Calculated properties

We ran HSE on an ultrathin sheet of MnNiS4 and found that its maximum atom-resolved spin moment is 3.336 Bohr magnetons.
When Ca3Ni2Ga3 (P-1) is calculated with GGA-PBEsol, the electronic DOS in a window of about ±0.4 eV centered on the Fermi energy is 0.513 states/eV per atom.
We ran r2SCAN+rVV10 on the (101) facet of Sc5Ru4Ga (P4/mmm) (9.4 Å thick layer) and found that its electronic DOS in a window of about ±0.2 eV centered on the Fermi energy is 0.706 states/eV per atom.
When Al(Sn) (next to 3 Se and 3 Te) in Pb5Sn2Se2Te5 (Cm) (1 of 6 replaced) is calculated with revTPSS (remark: doubtful: it includes the strain energy of another functional's geometry), the substitution energy is 0.56 eV.
When the (101) facet of Hf5SnSb2 (I4/mcm) (5.0 Å thick layer) is calculated with r²SCAN, the mean nearest-neighbour (NN) spacing is 2.894 Å, the vertical distance between the film's topmost and bottommost nuclei is 3.312 Å and the shortest nearest-neighbor distance is 2.835 Å.
When As substituting for Al in AgAlTe2 (I-42d) (1 in 8) is calculated with r²SCAN, the computed widest band gap in the vicinity of the Fermi level is 1.259 eV and the computed occupied-unoccupied gap is 1.259 eV. In the lab, undoped AgAlTe2 (I-42d) shows a band gap of 2.3 eV.
When the (110) facet of HgSe (Pmn2_1) (7.8 Å thick layer) is calculated with r²SCAN, the ionisation energy is 5.61 eV. Experimentally, HgSe (F-43m) has an ionisation energy of 5.8 eV (photoelectric threshold).
When the (100) facet of NbAuAl (I4mm) (8.9 Å thick layer) is calculated with MS0 (remark: doubtful: it includes the strain energy of another functional's geometry), the surface energy σ is 2.02 J m⁻².